Computed values

RuCoAl2 (R-3m) by r2SCAN meta-GGA → DOS within ~0.4 eV of EF 0.538 states/eV per atom
HfZr3Se4S4 (C2) by r2SCAN meta-GGA → volumetric mass density 4.902 g/cm³, average nearest-neighbor distance 2.527 Å, a-axis length 7.359 Å, b-axis lattice constant 11.21 Å, c-axis length 7.359 Å, conventional-cell β 90.05 degrees
beta-vanadia, two-dimensional crystal, 2 layers by HSEsol → calculated minimum vertical band gap 3.186 eV [observed: bulk V2O5 (Pmmn): smallest direct gap 2.3 eV (powder, diffuse reflectance)]
(100)-oriented NiFe surface (#12), 12.2 Å film by r2SCAN meta-GGA (remark: doubtful: it includes the strain energy of another functional's geometry) → surface energy γ 2.1 J/m²
wurtzite aluminium arsenide (#186), substitutional Ge impurity at the Al site, 1 in 18 by DFT-LDA (remark: doubtful: it includes the strain energy of another functional's geometry) → substitution energy 1.6 eV
MoGeSi (#12) by DFT (PBEsol) (remark: without LO-TO splitting) → maximum zone-center phonon frequency (no LO-TO splitting) 396 cm-1
(110)-oriented chalcopyrite copper indium selenide surface (#122), 6.1 Å film by PBE+D3(BJ) (remark: doubtful: it includes the strain energy of another functional's geometry) → surface energy γ 0.5 J/m²
ordered CdS0.5Se0.5 (#115), neutral S antisite on the Se site, under +1.5% of biaxial strain in the (001) plane, 32-atom cell, from the pure elements by PET-OMat-S (machine-learned potential) → ΔEf -0.1 eV
ordered Ga0.5Al0.5P0.75As0.25 (#6) by PBE0@PBE → calculated largest eigenvalue gap in the neighborhood of the Fermi level 2.595 eV, calculated E_gap (HOMO-LUMO) 2.595 eV
Nb2O5 (niobia) (#59) by DFT (PBEsol) → atomic volume 14 A^3/atom [observed: Nb2O5 (C2/c): volume 11.91 Å³/atom (diffraction)]
ordered Ga0.5Al0.5Sb0.25As0.75 (#42) by DFT (PBEsol) → bulk modulus B0 66 GPa
HfSnS4 (#164) by PBE+D3(BJ) → a-axis length 3.631 Å, c-axis length 11.58 Å
ordered Si0.75Ge0.25 (#44), neutral interstitial Ge, 32-atom cell by GFN1-xTB (tight binding) → calculated E_gap (HOMO-LUMO) 0.000 eV
Ca3MgF8 (#221) by DFT (PBE) → calculated band-gap energy 6.6 eV
ordered W0.25Mo0.75 (#166) by DFT (PBE) → DOS within ~0.2 eV of EF 0.583 states/eV per atom, mean Fermi speed 7.391 10⁵ m/s
In4AlP3Sb2 (Cm), neutral P vacancy (site 2 of 3), 30-atom cell, from the pure elements by SevenNet-l3i5+D3(BJ) (machine-learned potential) → ΔEf 2.1 eV